compound; space group; experimental value; method; result
Ca3AlAs3; Pnma; -; HSE06 hybrid DFT; computed lowest direct bandgap 1.35 eV
MgCdZn2Te4; I-4; -; HSE06 hybrid DFT; computed lowest direct bandgap 2.25 eV
HgCdSeS; R3m; -; HSE06 hybrid DFT; computed lowest direct bandgap 0.74 eV
Cd3Ga2Se6; R3; -; HSE06 hybrid DFT; computed lowest direct bandgap 1.86 eV
AgZnPS4; Pna21; band gap 2.76 eV (powder, optical gap), density 3.829 g/cm³ (orthorhombic, calculated from X-ray cell); HSE06 hybrid DFT; "computed lowest direct bandgap 3.48 eV; theoretical density 3.69 g/cm³; E_compound − E_competing phases 5 meV per atom"
ScV2O6; Cm; -; HSE06 hybrid DFT; "computed lowest direct bandgap 2.15 eV; theoretical density 3.29 g/cm³; E_compound − E_competing phases 27 meV per atom"
Cu2CdSnSe3S; Cm; -; HSE06 hybrid DFT; "computed lowest direct bandgap 0.74 eV; computed band gap with SOC 0.68 eV"
Tl2SnS3; Cmcm; "Tl2SnS3 (C2/m): band gap 1.44 eV (indirect); Tl2SnS3 (monoclinic, C2/m): band gap 1.44 eV"; HSE06 hybrid DFT; "computed lowest direct bandgap 1.56 eV; computed band gap with SOC 1.33 eV"
LiFeMoO4Cl; P21/m; -; r2SCAN+U; computed lowest direct bandgap 2.36 eV
Al6C3N2; R-3m; -; HSE06 hybrid DFT; computed lowest direct bandgap 1.27 eV
HfVO4; C2/m; -; HSE06 hybrid DFT; computed lowest direct bandgap 3.18 eV
SrCa2P2; P-3m1; -; HSE06 hybrid DFT; "computed lowest direct bandgap 2.74 eV; computed band gap with SOC 2.34 eV"
pyrite-type magnesium ditelluride; -; -; HSE06 hybrid DFT; computed lowest direct bandgap 1.89 eV
Ag2ZnSnTe4; I-4; -; HSE06 hybrid DFT; "computed lowest direct bandgap 0.90 eV; theoretical density 5.83 g/cm³; E_compound − E_competing phases -13 meV per atom"
wurtzite-derived Mg2SbN3; -; -; r2SCANh; "computed lowest direct bandgap 2.71 eV; theoretical density 4.39 g/cm³; E_compound − E_competing phases 6 meV per atom"
HgBeS2; I-42d; -; HSE06 hybrid DFT; computed lowest direct bandgap 2.49 eV
MgHg2Cd2Te5; I-4m2; -; HSE06 hybrid DFT; "computed lowest direct bandgap 1.05 eV; computed band gap with SOC 0.76 eV"
Sr7Zr(BO3)6; R-3; -; HSE06 hybrid DFT; computed lowest direct bandgap 5.89 eV
Cs2CoF5; Cmmm; -; HSE06 hybrid DFT; "computed lowest direct bandgap 4.14 eV; theoretical density 3.94 g/cm³; E_compound − E_competing phases -22 meV per atom"
Cd5TeS4; P3m1; CdS0.8Te0.2 (alloy, wurtzite, P63mc): optical gap 2.0 eV (film, direct allowed transition, optical transmission); HSE06 hybrid DFT; computed lowest direct bandgap 0.56 eV
BaMgSe2; Cmcm; -; HSE06 hybrid DFT; "computed lowest direct bandgap 2.96 eV; computed band gap with SOC 2.72 eV"
MgHgZn2S4; I-42m; -; HSE06 hybrid DFT; "computed lowest direct bandgap 2.69 eV; computed band gap with SOC 2.67 eV"
β-Zr2N2S; -; -; HSE06 hybrid DFT; computed lowest direct bandgap 2.63 eV
YScO2(O2); Cm; -; r2SCAN meta-GGA; computed lowest direct bandgap 4.13 eV
cotunnite-type SrH2; Pnma; -; HSE06 hybrid DFT; computed lowest direct bandgap 4.91 eV
Ba2NbO3N; Pnma; -; HSE06 hybrid DFT; computed lowest direct bandgap 4.16 eV
delafossite cuprous ferrite; R-3m; -; r2SCAN+U; computed lowest direct bandgap 1.53 eV
K2LiInF6; Fm-3m; -; HSE06 hybrid DFT; "computed lowest direct bandgap 7.87 eV; computed band gap with SOC 7.86 eV"
Na10O3Cl4; I4/mmm; -; HSE06 hybrid DFT; computed lowest direct bandgap 3.57 eV
CeHfF7; P21; -; HSE06 hybrid DFT; computed lowest direct bandgap 4.79 eV
ScNbN2; P63/mmc; -; HSE06 hybrid DFT; computed lowest direct bandgap 0.42 eV
GeSiSe3; C2/m; -; HSE06 hybrid DFT; "computed lowest direct bandgap 1.46 eV; computed band gap with SOC 1.42 eV"